DFT results

We ran DFT-r2SCAN on CoNiAl2 [P4/mmm] and found that its density of states within about 0.2 eV of the Fermi level is 0.526 states/eV per atom and its mean Fermi velocity is 3.780 10⁵ m/s.
When MgB$_2$C$_2$ [I4/mcm] is calculated with DFT-PBEsol, the hole mass (harmonic mean over directions) is 0.367 m_e.
When PbSrSO$_6$ [P312] is calculated with DFT-PBEsol, the elastic constant C13 is 48.49 GPa, the elastic constant C33 is 109.8 GPa, the elastic constant C44 is 36.83 GPa, the Poisson's ratio (Hill average) is 0.316, the longitudinal speed of sound in a polycrystal is 5.129 km/s and the transverse speed of sound in a polycrystal is 2.660 km/s.
When LuRbS$_2$ [P6$_3$/mmc] is calculated with DFT-PBEsol, the volume is 25.2 Å³ per atom. Experiment gives LuRbS2 (R-3m) a volume of 26.25 Å³/atom (293 K, diffraction).
We ran DFT-PBEsol on Ag5Pd [R32] (on the lattice of Ag5In) and found that its calculated band gap is 0.00 eV.
We ran r2SCAN+SOC on rutile-type RuO$_2$ ((110) in-plane biaxial strain of +2%) and found that its calculated band gap is 0.00 eV. When unstrained RuO2 (rutile, P42/mnm) is measured, the band gap is 0 eV (metallic, no gap).
We ran DFT-HSE06 on CdK$_2$Br$_2$Cl$_2$ [C2/m] (-2.25% biaxial (001) strain at constant perpendicular cell length) and found that its calculated band gap is 4.60 eV.
We ran DFT-r2SCAN on NaLiSc2Te4 [I-4] and found that its volume is 36.4 Å³ per atom.
When Ga2AlInAs3Sb [Cm] is calculated with DFT-HSE06, the calculated smallest direct gap is 0.979 eV.
We ran DFT-PBEsol on Zn$_4$S$_3$Se [I4/mmm] and found that its lowest optical phonon at the zone centre (negative if imaginary) is 41.67 cm⁻¹.
We ran DFT-HSE06 on GaAlAgKS$_4$ [I$\bar{4}$] and found that its energy of formation is -0.91 eV per atom.
When Hg$_3$MgS$_4$ [C2/m] is calculated with TM, the hole mass (harmonic mean over directions) is 0.463 m_e.
When AgCuZr$_6$ [Pm$\bar{3}$] is calculated with DFT-PBEsol, the density of states within about 0.2 eV of the Fermi level is 1.302 states/eV per atom, the shear modulus (Hill average) is 39.63 GPa, the Young's modulus (Hill average) is 106.2 GPa, the elastic constant C11 is 199.0 GPa, the elastic constant C12 is 66.13 GPa and the elastic constant C44 is 27.65 GPa.
We ran rVV10 on C$_4$S$_6$ [P2$_1$/c] and found that its energy of formation is 0.17 eV per atom.
When Ag3SbTe3 [R3c] is calculated with DFT-PBEsol, the bulk modulus is 41 GPa.
When Al$_4$CO$_4$ [Cmc2$_1$] (under uniaxial strain of +1% in the [010] direction) is calculated with DFT-r2SCAN, the static permittivity is 5.9.
When PbSn$_3$Si$_2$ [Imm2] ((100) in-plane biaxial strain of +2.4%) is calculated with DFT-r2SCAN, the density of states within about 0.2 eV of the Fermi level is 0.103 states/eV per atom, the energy relative to the unstrained cell is 10.64 meV/atom and the mean in-plane stress, positive in tension is 2.184 GPa.
When SbP3O4F4 [P1] is calculated with rVV10, the energy of formation is -1.95 eV per atom.
When Zn$_2$MgAsClI$_2$ [Pm] is calculated with PET-OMAD-S+D3(BJ) (machine-learned potential), the bulk modulus is 29 GPa.
We ran DFT-HSE06 on MgAg2SnS4 [I-4] and found that its lattice constant a is 5.858 Å, its lattice constant c is 11.24 Å, its density is 4.192 g/cm³, its mean distance to the nearest neighbour is 2.456 Å and its mean distance from Ag to its 4 nearest neighbours is 2.582 Å.
We ran DFT-HSE06 on AlYSc$_2$N$_4$ [P4mm] (with the lattice vectors of Sc$_2$InAlN$_4$) and found that its calculated smallest direct gap is 0.864 eV.
We ran revPBE0+SOC on CsNaCdSnS4 [I-4] and found that its calculated band gap is 3.71 eV.
We ran DFT-PBEsol on Ni$_2$VTiSi$_4$ [P4/mmm] and found that its bulk modulus is 179 GPa.
We ran DFT-r2SCAN on V2Ni [Fmmm] and found that its lowest optical phonon at the zone centre (negative if imaginary) is 145.3 cm⁻¹.